Calculated properties

When rutile tin dioxide (space group #136) (-1% (001) biaxial strain) is calculated with AM05+SOC, the elastic strain energy is 2.474 meV atom⁻¹ and the average in-plane stress (σxx + σyy)/2 (tensile > 0) is -3.002 GPa.
We ran DFT-r2SCAN on V3NbN4 (space group P4/mmm) and found that its theoretical density is 6.767 g/cc, its mean nearest-neighbour (NN) spacing is 2.030 Å, its cell length a is 2.977 Å, its c is 8.355 Å and its average of the 6 shortest interatomic distances from the V site is 2.094 Å.
As measured, BN (cubic, F-43m) has a thermal conductivity of 760 W/(m K) (300 K). As measured, BN (hexagonal (α-BN), P63/mmc) has a thermal conductivity of 2.9 W/(m K) (along c). As measured, BN (phase not stated) has a thermal conductivity of 390 W/(m K) (in the basal plane, 300 K, pyrolytic, parallel to layers, 95.6% dense). When w-BN (space group P63mc) is calculated with PET-OMat-S (machine-learned potential), the mean phonon thermal conductivity κph at a temperature of 300 K is 631.1 W/m·K, the lattice thermal conductivity κ⊥ (normal to c) at room temperature is 651.6 W/m·K, the c-axis κ_lat at room temperature is 590.2 W/m·K and the Tr(κL)/3 at room temperature with zero isotopic mass variance is 1179 W/m·K.
We ran DFT-PBEsol on tetragonal SrC2 (space group I4/mmm) (+2% uniaxial strain along [110]) and found that its elastic strain energy is 1.868 meV atom⁻¹ and its uniaxial normal stress (compression negative) is 1.735 GPa.
When ordered Mg0.5Zn0.5O (space group #187) (-2% [1-100] uniaxial strain) is calculated with PET-OMat-S (machine-learned potential), the min. optical phonon freq. at Γ (imag. as negative) is 190.0 1/cm.
In experiments on CdSe (P63mc), the volume is 28.05 Å³/atom (diffraction). When zinc-blende cadmium selenide (space group #216) is calculated with DFT-PBEsol, the mean atomic volume is 28.2 Å³/atom.
We ran DFT-PBE on Ba3PbSe4 (space group #221) (remark: doubtful) and found that its mh* (harmonic average over directions) is 0.553 m_e and its highest zone-center phonon frequency of the computed cell is 124.6 1/cm.
When ordered AlP0.5Sb0.5 (space group #160) is calculated with DFT-PBEsol, the bulk modulus K is 66 GPa.
We ran DFT-PBEsol on Hf3Ge (space group #223) and found that its formation energy is -0.28 eV/atom.
When titanium diselenide (TiSe2) (space group #141) is calculated with WC (remark: doubtful), the density of states N(E) averaged over approximately EF ± 0.2 eV is 0.448 states/eV per atom.
We ran PET-OMAD-S (machine-learned potential) on InAl2P2As (space group #119) and found that its min. optical phonon freq. at Γ (imag. as negative) is 73.48 1/cm, its mean phonon thermal conductivity κph at a temperature of 300 K is 23.50 W/m·K, its lattice thermal conductivity κ⊥ (normal to c) at room temperature is 27.14 W/m·K and its Tr(κL)/3 at room temperature with zero isotopic mass variance is 23.54 W/m·K.
When beryllium tungstate (BeWO4) (space group #216) is calculated with PET-OMat-S (machine-learned potential) (remark: without LO-TO splitting), the highest optical phonon frequency at Γ is 1039 1/cm.
In experiments on Ti (fcc, Fm-3m), a = 4.116 Å (film, nanostructure, nanocrystalline, ECR plasma sputtered on NaCl, X-ray and electron diffraction). In experiments on Ti (phase not stated), the density is 4510 kg/m³ (100 K). We ran DFT-PBEsol on Ti (space group Fm-3m) and found that its cell length a is 4.047 Å, its theoretical density is 4.795 g/cc, its mean nearest-neighbour (NN) spacing is 2.862 Å and its mean bond length at the Ti site for 12-fold coordination is 2.862 Å.
As measured, InP (F-43m) has a hole mass of 0.6 m_e (zincblende). We ran DFT-PBE on zinc-blende indium phosphide and found that its mh* (harmonic average over directions) is 0.127 m_e.
Measurements on LiIrGa2 (Fm-3m) find a volume of 13.53 Å³/atom (diffraction). We ran revTPSS on Heusler LiIrGa2 and found that its mean atomic volume is 13.5 Å³/atom.
As measured, Mg (P63/mmc) at ambient pressure has a resistivity of 3.94 μΩ cm (single crystal, along c, 300 K) and an electron–phonon coupling constant of 0.35 (empirical, from tunnelling, Tc and specific heat). As measured, Mg (hcp, P63/mmc) at ambient pressure has a resistivity of 4.48 μΩ cm (in the basal plane, 298 K). We ran DFT-PBEsol on alpha-magnesium (at p = 2 GPa) and found that its phonon resistivity ρph perpendicular to c at room temperature is 3.591 μΩ·cm, its ρc (phonon-limited, 300 K) is 3.192 μΩ·cm, its EPC constant λ is 0.214 and its 300 K electron mean free path is 29.11 nm.